Calculated properties

crystal	symmetry	case	method	remark	result	observed
B3PAsSb	Imm2	at 9 GPa	DFT-r2SCAN	-	volume 13.5 Å³/atom	-
BaCa$_2$P$_2$	P$\bar{3}$m1, no. 164	-	DFT-HSE06	-	theoretical band gap 2.18 eV	-
V3Au5	Amm2	on the lattice of V3Ir5	r2SCAN+D3(BJ)	doubtful	density of states within about 0.2 eV of the Fermi level 0.635 states/eV per atom; spin polarisation near the Fermi level 31.77 %; largest spin moment on one atom 1.872 μB	-
Pd$_3$InC	Pm$\bar{3}$m, no. 221	-	WC	-	formation energy -0.01 eV/atom	-
CuGa3P2Se2	P-4m2	-	MACE-MPA-0 (machine-learned potential)	-	shear modulus (Hill average) 32.21 GPa; Young's modulus (Hill average) 83.43 GPa; elastic constant C11 121.0 GPa; elastic constant C12 31.83 GPa; elastic constant C13 52.95 GPa; elastic constant C33 93.57 GPa	-
scheelite-type NaBiW$_2$O$_8$	I$\bar{4}$, no. 82	-	DFT-HSE06	-	theoretical smallest direct gap 4.741 eV	NaBiW2O8 (alloy, I41/a): band gap 3.6 eV (10 K, optical transmission)
WAl	P4/mmm, no. 123	-	DFT-HSE06	without LO-TO splitting	highest zone-center phonon 343 cm-1	-
Si$_7$C	P$\bar{4}$m2, no. 115	at p = 15 GPa	DFT-r2SCAN	-	density of states within about 0.2 eV of the Fermi level 0.045 states/eV per atom	-
α-Ta$_2$C	P$\bar{3}$m1, no. 164	-	DFT-HSE06	-	density of states within about 0.2 eV of the Fermi level 0.210 states/eV per atom; mean Fermi velocity 5.135 10⁵ m/s	-
PdSeO3	P21/m	-0.8% biaxial strain in the (001) plane	r2SCAN+rVV10	without LO-TO splitting	highest zone-center phonon 777 cm-1	-
ordered Si$_{0.5}$Ge$_{0.5}$O$_2$	Cc, no. 9	(001) plane strained biaxially by +0.8%	DFT-PBEsol	-	static dielectric constant 4.6	-
ordered Zr$_{0.75}$Ti$_{0.25}$S$_2$	R$\bar{3}$m, no. 166	-	WC	doubtful: it includes the strain energy of another functional's geometry	energy of mixing from TiS2 and ZrS2 in the Fd-3m structure 8.263 meV/atom	-
PtAgCu	P3m1, no. 156	-	DFT-PBEsol	-	elastic constant C13 122.8 GPa; elastic constant C33 284.1 GPa; elastic constant C44 45.57 GPa; Drude plasma energy (mean over directions) 6.970 eV; Drude plasma energy (in the basal plane) 7.416 eV; Drude plasma energy (along c) 5.980 eV	-
Au$_2$AgIn$_2$Sn	P$\bar{4}$m2, no. 115	(001) plane strained biaxially by -0.75%	WC	-	theoretical band gap 0.00 eV	-
InAlP2	P-4m2	+1% biaxial strain in the (001) plane	DFT-HSE06	-	theoretical smallest direct gap 2.473 eV	In0.5Al0.5P (zincblende random alloy, F-43m): smallest direct gap 2.6 eV (film, low-temperature optical absorption)
TiCu$_2$Al$_3$	Pm, no. 6	-	optPBE-vdW	-	density of states within about 0.2 eV of the Fermi level 0.408 states/eV per atom	-
CaIr$_2$SiGe	I4mm, no. 107	(100) in-plane biaxial strain of +2%, no out-of-plane cell relaxation	PET-OMat-S (machine-learned potential)	without LO-TO splitting	highest zone-center phonon 360 cm-1	-
GaAl$_3$As$_3$Sb	Cm, no. 8	(100) plane strained biaxially by -1%	GFN1-xTB (tight binding)	-	energy relative to the unstrained cell 1.766 meV/atom; mean in-plane stress, positive in tension -1.259 GPa	-
CuHg2BSe4	I-4	-	DFT-HSE06	-	volume 22.5 Å³/atom	-
Ge5Si	P21	-	GFN1-xTB (tight binding)	-	lowest optical phonon at the zone centre (negative if imaginary) 53.91 cm⁻¹	-
BeZn$_3$S$_2$Se$_2$	Cmm2, no. 35	-	DFT-PBEsol	without LO-TO splitting	highest zone-center phonon 485 cm-1	-
Zn$_2$RuGa$_3$	R$\bar{3}$m, no. 166	-	DFT (LDA)	-	formation energy -0.03 eV/atom	-
BaZrAsPO$_8$	Cm, no. 8	(001) plane strained biaxially by -1.6%	HSE06+BSE	-	binding energy of the lowest direct exciton 1.211 eV; energy of the lowest bright exciton 4.988 eV; refractive index at 589 nm with excitons 1.845	-
Ca$_6$SiGeO$_2$	Imm2, no. 44	-	DFT-PBEsol	-	transverse speed of sound in a polycrystal 3.080 km/s; elastic Debye temperature 375.5 K	-
β-Ge$_3$N$_4$	-	(10$\bar{1}$0) plane strained biaxially by -3%	M05-2X	-	theoretical smallest direct gap 7.312 eV	-
K$_2$NaRhI$_4$Br$_2$	C2/m, no. 12	-	r2SCAN+D3(BJ)	-	formation energy -1.36 eV/atom	-
Ca$_2$MgTe$_2$S	Immm, no. 71	-	DFT-PBEsol	-	theoretical band gap 1.82 eV	-
CdIn$_2$GeSbAs$_3$	Cm, no. 8	+1.5% strain applied along the [010] axis	DFT-PBEsol	-	volume 28.2 Å³/atom	-
ordered Mg$_{0.4}$Cd$_{0.6}$S	R3m, no. 160	(0001) plane strained biaxially by -0.75%	DFT-r2SCAN	-	energy relative to the unstrained cell 0.874 meV/atom; mean in-plane stress, positive in tension -0.774 GPa	-
La6BiAsO12	R-3	-	SevenNet-l3i5 (machine-learned potential)	-	formation energy -2.85 eV/atom	-
MoTa$_2$V$_3$C$_3$	P3m1, no. 156	-	PET-OMat-S (machine-learned potential)	-	shear modulus (Hill average) 102.3 GPa; Young's modulus (Hill average) 267.0 GPa; elastic constant C11 424.2 GPa; elastic constant C12 127.4 GPa; elastic constant C13 139.1 GPa; elastic constant C33 396.9 GPa	-
ScPS$_2$	C2/c, no. 15	-	OFR2	-	density of states within about 0.2 eV of the Fermi level 0.413 states/eV per atom	-